Within GFN1-xTB (tight binding), In4Al4P6SbAs [Cm, No. 8] (remark: doubtful: it includes the strain energy of another functional's geometry) is found to have a ΔE_mix vs. R3m In2Al2P3Sb and R3m In2Al2P3As of -4.728 meV/atom.
Co substituting for Li (8-fold site) in Li9NS3 [Pm-3m] (1 in 36) was studied in HISS, where its computed largest eigenvalue gap in the neighborhood of the Fermi level equals 2.709 eV, its computed gap between the highest occupied and lowest unoccupied levels equals 2.709 eV, its cell spin magnetic moment equals 2 Bohr magnetons and its maximum spin magnetic moment on a single atom equals 1.814 Bohr magnetons.
Experimentally, FePd3 (Pm-3m) has an ordered moment of 3 μB (Cu3Au (L1_2) type, ordered, for Fe, extrapolated to 0 K, neutron diffraction and magnetization). L12 FePd3 [Pm-3m] was studied in mBEEF, where its electronic density of states near the Fermi level (within about 0.4 eV) equals 0.753 states/eV per atom, its spin polarization near the Fermi level equals -47.75 % and its maximum spin magnetic moment on a single atom equals 3.514 Bohr magnetons.
Within r2SCAN+D3(BJ), a two-dimensional structure of TaMo3ReS10 (tantalum molybdenum rhenium sulfide) [Cm, No. 8] (1 ML) is found to have a formation energy per atom of -1.0 eV per atom.
Within HSE06 hybrid DFT, Ca2BiSbO7 [Imma, No. 74] is found to have an avg. distance from Sb to its 6 NNs of 1.989 Å.
In the lab, Si0.5Ge0.5 (alloy, amorphous) shows an optical gap of 1.43 eV (film, hydrogenated a-Si,Ge:H, about 50 at.% Ge, magnetron sputtered, Tauc plot). zinc-blende Si0.5Ge0.5 was studied in WC, where its computed largest eigenvalue gap in the neighborhood of the Fermi level equals 0.544 eV and its computed gap between the highest occupied and lowest unoccupied levels equals 0.544 eV.
Within optB88-vdW, Cd substituting for Pd (next to 2 Ga, 2 Ge and 7 Pd) in Pd8GaGe2 [Immm] (12.5% Cd) is found to have an electronic density of states near the Fermi level (within about 0.4 eV) of 0.297 states/eV per atom.
AuAg3In8 [Pm-3m] was studied in SevenNet-0 (machine-learned potential), where its polycrystalline longitudinal sound velocity equals 2.593 km s⁻¹, its transverse acoustic velocity v_T in polycrystalline form equals 0.966 km s⁻¹ and its Debye characteristic temperature from elastic data equals 111.1 K.
The (010) surface of Fe2C [Pbcm] (4.9 Å film) was studied in HSE06 hybrid DFT, where its computed band gap E_g equals 0.0 eV.
As measured, GeSe (Pnma) has an electron affinity of 4.27 eV (ionisation energy less the band gap). The (100) surface of GeSe [Imm2, No. 44] (film 11.3 angstroms in thickness) was studied in r2SCAN meta-GGA, where its electron affinity (EA) equals 4.3 eV.
Within r2SCAN meta-GGA, a neutral N vacancy (site 5 of 6) in HfZrTi4N6 [P3m1] (48-atom cell) is found to have an average outward movement of the atoms coordinating the defect site of 0.077 Å and a maximum change in position of a host atom of 0.078 Å.
I substituting for Se (site 4 of 6) in CaAsSe3 [P1] (1 in 18) was studied in GGA-PBEsol, where its computed gap between the highest occupied and lowest unoccupied levels equals 0.000 eV.
V_Rh^0 in Nb2RhAl3 intermetallic [P6_3/mmc, No. 194] (cell size N_atoms = 36) was studied in GGA-PBEsol, where its electronic density of states near the Fermi level (within about 0.4 eV) equals 0.612 states/eV per atom.
Zn_Ag in Fr2AgF6 (francium silver fluoride) [Fm-3m, No. 225] (1 out of 4) was studied in r2SCAN+rVV10 (remark: doubtful: a missing or small moment may come from starting with too little spin, or none), where its electronic density of states near the Fermi level (within about 0.4 eV) equals 0.576 states/eV per atom.
Hf_Cu in Cu3N (copper nitride) [Pm-3m, No. 221] (1 out of 24) was studied in r2SCAN meta-GGA (remark: doubtful), where its energy of substitution equals 0.0 eV.
Within HSE06+D3, ZrSn3S7Se [Pm, No. 6] is found to have a computed band gap E_g of 1.2 eV.
The (001) surface of VSi2O6 [C2/c, No. 15] (film 5.0 angstroms in thickness) was studied in r2SCAN+rVV10, where its electron affinity (EA) equals 5.0 eV.
Sn_Sb (next to 2 Se and 4 Te) in Ge2Sb2SeTe4 [Cm, No. 8] (1 out of 8) was studied in r2SCAN meta-GGA (remark: doubtful), where its energy of substitution equals -0.3 eV.
Pb substituting for Al in CoAl2 [P4/mmm] (1 in 16) was studied in GGA-PBEsol, where its electronic density of states near the Fermi level (within about 0.4 eV) equals 0.491 states/eV per atom.
The (110) surface of TaRhCoZn intermetallic [F-43m, No. 216] (film 4.2 angstroms in thickness) was studied in DFT-LDA, where its electronic density of states near the Fermi level (within about 0.2 eV) equals 0.557 states/eV per atom and its maximum spin magnetic moment on a single atom equals 0.001 Bohr magnetons.
Within vdW-DF, BaSr2Al2SnO9 [P-3m1, No. 164] (remark: doubtful: it includes the strain energy of another functional's geometry) is found to have a ΔE_mix vs. P-3m1 Sr3Al2SnO9 and P-3m1 Ba3Al2SnO9 of 8.985 meV/atom.
Within rev-vdW-DF2, a two-dimensional structure of MnIrCl6 (manganese iridium chloride) [C2, No. 5] (1 ML) is found to have an electron affinity (EA) of 6.2 eV.
Within r2SCAN meta-GGA, SrCaRhGa intermetallic [R3m, No. 160] is found to have an average volume per atom of 31 Å^3/atom.
Within r2SCAN meta-GGA, Cd_Au (9-fold site) in SrAu4Zn6 intermetallic [P-6m2, No. 187] (with 12.5% cadmium) is found to have a ⟨d⟩ from the doped site to its 9 NNs of 2.722 Å and a per-atom volume change ΔV/V_0 of 1.233 %.
Within r2SCAN meta-GGA, the (110) surface of Ti3PN [Cmcm, No. 63] (film 6.0 angstroms in thickness) is found to have a surface energy of 2.4 J/m2.
Ba2Ag3In4Ga [P-4m2] was studied in r2SCAN+SOC, where its electronic density of states near the Fermi level (within about 0.4 eV) equals 0.518 states/eV per atom.
V_Ni^0 (site 2 of 2) in Ni6InSn intermetallic [P-6m2, No. 187] (cell size N_atoms = 24) was studied in r2SCAN meta-GGA, where its electronic density of states near the Fermi level (within about 0.4 eV) equals 1.028 states/eV per atom.
When Ba2LaRuO6 (P-1) is measured, the ordered moment is 1.96 μB (powder, for Ru, neutron diffraction). Within HISS, Ba2LaRuO6 [P-1] (remark: not the ground state) is found to have a computed largest eigenvalue gap in the neighborhood of the Fermi level of 3.192 eV, a computed gap between the highest occupied and lowest unoccupied levels of 3.192 eV and a maximum spin magnetic moment on a single atom of 1.976 Bohr magnetons.
Sc4NiPt3Se14 (scandium nickel platinum selenide) [R-3m, No. 166] was studied in mBEEF (remark: doubtful: it includes the strain energy of another functional's geometry), where its ΔE_mix vs. Fd-3m Sc2Ni2Se7 and Fd-3m Sc2Pt2Se7 equals 3.875 meV/atom.
The (10-10) surface of Mg3Y3IrPt2 [P-62m] (12.6 Å film) was studied in HISS, where its work function Φ equals 3.0 eV.
Within vdW-DF-cx, the (11-20) surface of RaCa2As2 (radium calcium arsenide) [P-3m1, No. 164] (film 12.2 angstroms in thickness) is found to have an electron affinity (EA) of 2.9 eV.
Within MS1, W substituting for Y in beta-Y2Si2O7 [C2/m] (1 in 6) is found to have a cell spin magnetic moment of 3 Bohr magnetons and a maximum spin magnetic moment on a single atom of 2.295 Bohr magnetons.